DFT results

Crystal  Space group  Case  Method  Volume per atom [Å^3/atom]  lab value
rhombohedral Sc5Al2N7 (scandium aluminum nitride)  R-3m, #166  +0.5% biaxial strain in the (0001) plane  DFT-r2SCAN  10.6  -
tetragonal CsLiI2 (cesium lithium iodide)  P4/nmm, #129  -  PET-MAD-S 1.6 (machine-learned potential)  41.5  -
rhombohedral CsRb2TlCl6 (cesium rubidium thallium chloride)  R3, #146  -  HISS  37.2  -
cubic ReRuRhGe (rhenium ruthenium rhodium germanide)  F-43m, #216  -  DFT-PBEsol  14.1  -
monoclinic Ni-Ag compound Ni4Ag  C2/m, #12  -  DFT-r2SCAN  12.0  -
tetragonal zircon BiVO4  -  +0.75% biaxial strain in the (001) plane  DFT (LDA)  14.1  unstrained BiVO4 (I41/amd): volume 14.63 Å³/atom (diffraction)
triclinic MgHgSn2As3P  P1, #1  -  DFT-r2SCAN  27.3  -
monoclinic HgBeS2 (mercury beryllium sulfide)  Cm, #8  -  DFT-HSE06  19.2  -